Calculated properties

| compound | space group | system | theory | remark | result | experiment |
|---|---|---|---|---|---|---|
| HgGa2O2Se2 | P1, No. 1 | - | DFT-PBEsol | - | B0 49 GPa | - |
| Sn3Si2 | R-3m | - | DFT-r2SCAN | - | unit-cell edge length a 4.327 Å; c 53.11 Å; crystallographic density Dx 4.769 g/cm3; average nearest-neighbor distance ⟨dNN⟩ 2.560 Å; shortest Si–neighbor distance in the first coordination shell 2.349 Å; maximum first-shell bond length around silicon 2.636 Å | - |
| Ca2Ga2O5 | Ima2, No. 46 | - | DFT-PBEsol | - | median energy of optical transitions 8.706 eV | - |
| NdNi4Cu | Cmmm, No. 65 | biaxially strained by +1.5% in the (001) plane | DFT-PBEsol | - | strain perpendicular to the (001) plane -0.967 % | - |
| Zr4PbCdC2 | P-6m2 | - | LDA (VWN) | - | density of states N(E) averaged over approximately EF ± 0.2 eV 0.520 states/eV per atom | - |
| Na2YLaTe4 | P2/m, No. 10 | - | DFT-PBEsol | - | polycrystalline shear wave velocity 1.861 km s⁻¹; Debye temperature derived from elastic moduli 193.7 K | - |
| Sc2Ti3N4 | P-3m1 | on the lattice of Sc2Zr3N4 | vdW-DF3-opt1 | - | calculated energy gap 0.00 eV | - |
| CaRhO6Br | P312 | +1.2% biaxial strain in the (0001) plane | B1WC | - | calculated energy gap 2.33 eV | - |
| WGeO4 | Pnna, No. 52 | biaxially strained by +1% in the (001) plane | DFT-r2SCAN | - | maximum first-shell bond length around tungsten 2.093 Å; strain perpendicular to the (001) plane -0.657 % | - |
| SbCr2AlO6 | R3 | - | HSEsol | without LO-TO splitting | ω_max(Γ) 715 cm-1 | - |
| Ti3NbCu2 | P4/mmm, No. 123 | - | BLYP | - | calculated energy gap 0.00 eV | - |
| Al3PAsSb | P3m1, No. 156 | - | DFT-r2SCAN | - | average volume per atom 24.1 Å³/atom | - |
| C22H14N2O2S | C2/c, No. 15 | biaxially strained by +0.8% in the (100) plane | HSE06+D3(BJ) | doubtful | conduction-band effective mass 3.73 m_0 | - |
| UVC2 | Pnma, No. 62 | - | rMS-RPBEl | - | calculated energy gap 0.00 eV | - |
| InCo4NiSe8 | F-43m, No. 216 | - | DFT-r2SCAN | - | density of states N(E) averaged over approximately EF ± 0.4 eV 0.490 states/eV per atom; G_VRH 35.61 GPa; Young's modulus E in the Hill approximation 95.17 GPa; C11 144.9 GPa; C12 72.81 GPa; C44 35.31 GPa | - |
| Fe3Ni5 | R-3m, No. 166 | under biaxial strain of +1.6% in the (0001) plane, other dimensions fixed | DFT-PBEsol | - | density of states N(E) averaged over approximately EF ± 0.2 eV 0.911 states/eV per atom; spin polarization ratio near the Fermi energy -58.02 %; largest local magnetic moment (spin contribution) 2.555 Bohr magnetons; E(ε) − E(0) 8.499 meV atom⁻¹; mean in-plane normal stress in the tension-positive convention 7.686 GPa | - |
| Ti6W5Al | Immm | -3% uniaxial strain along [100] | PBEsol+DMFT | - | max. long-lived d moment (PM state) 0.133 Bohr magnetons; largest instantaneous d-shell magnetic moment 1.604 Bohr magnetons; quasiparticle mass renormalization 1.072 | - |
| In2O6BrCl | R3m, No. 160 | - | DFT-HSE06 | - | crystallographic density Dx 3.748 g/cm3; average nearest-neighbor distance ⟨dNN⟩ 1.814 Å; unit-cell edge length a 6.119 Å; mean distance d_avg of the 9 nearest atoms from the In site 3.124 Å | - |
| Mn2Ti3AlS8 | R-3m | - | HISS | doubtful | calculated energy gap 2.16 eV | - |
| MgZn3S3Te | P3m1, No. 156 | - | DFT-r2SCAN | - | heat of formation -0.98 eV/atom | - |
| α-cristobalite GeO2 | P41212 | +2.4% biaxial strain in the (100) plane | GLLB-SC | - | calculated Eg^dir 6.582 eV | unstrained GeO2 (rutile, P42/mnm): band gap 4.68 eV (10 K, optical absorption) |
| double perovskite Ba2LuRuO6 | - | input cell with Fm-3m symmetry | HSE12 | - | calculated energy gap 2.66 eV | - |
| Fe6ZnGe | P4/mmm, No. 123 | - | DFT-HSE06 | doubtful: it relaxed to a cell whose proportions differ from the given one's by over 8% | total magnetic moment per atom 2.17 μ_B/atom | - |
| Ir4MgZnTi2 | I4/mmm, No. 139 | - | PET-MAD-S 1.6 (machine-learned potential) | - | B0 207 GPa | - |
| CdV2O4 | Cmcm | - | DFT-PBEsol | not the ground state | density of states N(E) averaged over approximately EF ± 0.4 eV 0.487 states/eV per atom; G_VRH 87.00 GPa; Young's modulus E in the Hill approximation 230.7 GPa; νH 0.326; speed of sound (longitudinal, polycrystalline) 7.118 km s⁻¹; polycrystalline shear wave velocity 3.618 km s⁻¹ | - |
| ZnMg5Se4Te2 | P3m1, No. 156 | - | DFT-r2SCAN | - | average volume per atom 27.9 Å³/atom | - |
| 15R-ZnS | R3m | - | DFT-HSE06 | - | heat of formation -0.97 eV/atom | ZnS (phase not stated): formation enthalpy -201.8 kJ/mol (298 K) |
| cubic perovskite lanthanum ferrite | - | - | rev-vdW-DF2 | - | total magnetic moment per atom 0.53 μ_B/atom | LaFeO3 (orthorhombic perovskite, Pnma): saturation moment per atom 0.0088 μB (single crystal, in a saturating field, weak ferromagnetic moment of canted antiferromagnet) |
| Pb2Hf2ZrO8 | C2/m, No. 12 | pressurized to 20 GPa | rSCAN | - | calculated energy gap 3.35 eV | - |
| Ni6IrPt | P4/mmm | - | SevenNet-l3i5 (machine-learned potential) | - | G_VRH 82.36 GPa; Young's modulus E in the Hill approximation 222.5 GPa; C11 317.0 GPa; C12 208.9 GPa; C13 216.0 GPa; C33 318.8 GPa | - |
| Fe3CoPt2 | P2/m | -3.6% biaxial strain in the (010) plane | TM | - | total magnetic moment per atom 1.83 μ_B/atom | - |
| PbGe3SSe3 | Cm, No. 8 | uniaxial strain ε = -1.5% along [010] | DFT-HSE06 | - | calculated Eg^dir 0.858 eV; E(ε) − E(0) 0.997 meV atom⁻¹; stress along the uniaxial loading direction (positive for tension) -0.855 GPa | - |